Computed values

Formula & Space group & System & Method & Remark & Result & experiment \\
\hline
(0 1 0) Ti$_2$SiGe surface & P$\bar{6}$m2, #187 & 7.0 Å film & optB88-vdW & doubtful: it includes the strain energy of another functional's geometry & surface energy σ 1.97 J m-2 & - \\
FePtNi & P3m1, #156 & gallium substituting for platinum, 11.1% Ga & DFT (PBEsol) & - & cell parameter a 2.631 Å; c-axis length 6.260 Å; average distance from the dopant site to its 12 nearest neighbors 2.633 Å; per-atom volume change ΔV/V$_0$ -0.620 % & - \\
(0 1 0) ScNbSiGe surface & Pmc2$_1$, #26 & 15.5 Å film & DFT (PBEsol) & - & density of states N(E) averaged over approximately E$_F$ ± 0.2 eV 0.578 states/eV per atom & - \\
Mg$_2$CrMoO$_8$ & Amm2, #38 & - & DFT (PBEsol) & - & mean atomic volume 12.6 Å^3/atom & - \\
(11$\bar{2}$0) HfZr surface & P$\bar{6}$m2, #187 & 6.4 Å film & PET-OMat-S (machine-learned potential) & - & surface energy σ 1.76 J m-2 & - \\
(11$\bar{2}$0) TiNbCN surface & R3m, #160 & 4.6 Å film & DFT (PBEsol) & - & average nearest-neighbor distance 2.077 Å; z$_{max}$ − z$_{min}$ of the slab's atomic positions 3.166 Å; shortest interatomic distance 2.013 Å & - \\
(11$\bar{2}$0) δ-WN surface & P$\bar{6}$m2, #187 & 8.5 Å film & vdW-DF-C09 & - & calculated bandgap energy 0.00 eV & - \\
GeSi$_2$ & P$\bar{3}$m1, #164 & cobalt substituting for silicon (next to 1 Ge and 3 Si), under -1.2% of biaxial strain in the (0001) plane ({111} on the underlying cubic axes), 1 in 36 & DFT (PBEsol) & doubtful & substitution energy E$_{sub}$ 0.98 eV & - \\
K & - & (0001) film, about 8 Å thick, with Rb for the outermost K & PBE+D3(BJ) & - & density of states N(E) averaged over approximately E$_F$ ± 0.2 eV 0.779 states/eV per atom & - \\
ZrTi$_2$N$_3$ & I4/mmm, #139 & - & DFT (PBEsol) & - & density of states N(E) averaged over approximately E$_F$ ± 0.2 eV 0.381 states/eV per atom & - \\
(11$\bar{2}$0) MgSiN$_2$ surface & P3m1, #156 & 7.8 Å film & DFT (PBE) & - & conduction band minimum below the vacuum level 3.12 eV & - \\
WSSe & R3m, #160 & 2D slab, 1 layer & PET-OMat-S+D3(BJ) (machine-learned potential) & - & cleavage energy E$_{cl}$ 0.55 J m-2 & - \\
tetragonal BiOBr & P4/nmm, #129 & 2D slab, 1 layer & r2SCAN+D3(BJ) & - & cleavage energy E$_{cl}$ 0.31 J m-2 & - \\
Zr$_3$NbC$_4$ & R$\bar{3}$m, #166 & sulfur substituting for carbon (next to 6 Zr), 1 in 16 & DFT (PBEsol) & - & density of states N(E) averaged over approximately E$_F$ ± 0.4 eV 0.248 states/eV per atom & - \\
TaS$_2$ & R$\bar{3}$m, #166 & 2D slab, 1 layer & WC & - & density of states at the Fermi energy 0.451 states/eV per atom & - \\
Se & Pm$\bar{3}$m, #221 & substitutional iodine, 1 in 64 & PET-MAD-S 1.6 (machine-learned potential) & - & substitution energy E$_{sub}$ 0.39 eV & - \\
TiSn$_2$S$_2$Se$_4$ & P3m1, #156 & - & optB88-vdW & doubtful: it includes the strain energy of another functional's geometry & E$_{form}$ -0.65 eV per atom & - \\
GeSiC2 & R3m & - & DFT (PBEsol) & - & mean atomic volume 11.1 Å^3/atom & - \\
In2ScGaO6 & R3 & - & hybrid DFT (HSE06) & - & calculated largest eigenvalue gap in the neighborhood of the Fermi level 4.039 eV; calculated gap between the highest occupied and lowest unoccupied levels 4.039 eV & - \\
Ga$_3$As$_2$N & Cmc2$_1$, #36 & - & PBE0 & - & calculated bandgap energy 2.26 eV & - \\
Ge$_7$S$_2$SeTe$_4$ & Cm, #8 & neutral tellurium monovacancy (site 4 of 4), 42-atom cell & DFT (PBE) & - & average nearest-neighbor outward relaxation at the defect site -0.189 Å; maximum host-atom displacement 1.004 Å & - \\
α-TiCl$_3$ & - & - & DFT (LDA) & - & mean atomic volume 20.5 Å^3/atom & volume = 24.04 Å³/atom (diffraction) \\
ThSb2 & - & (100) film, about 9 Å thick, with Bi for the outermost Sb & DFT (r2SCAN) & - & work function φ 4.84 eV & - \\
tetragonal BaO$_2$ & I4/mmm, #139 & - & DFT (PBE) & - & cell parameter a 3.850 Å; c-axis length 6.966 Å; mass per unit volume 5.447 g/cc; average nearest-neighbor distance 1.912 Å; shortest interatomic distance 1.501 Å & a = 3.815, c = 6.851 Å (tetragonal CaC2 type, 298 K), density = 5.43 g/cm³ (tetragonal) \\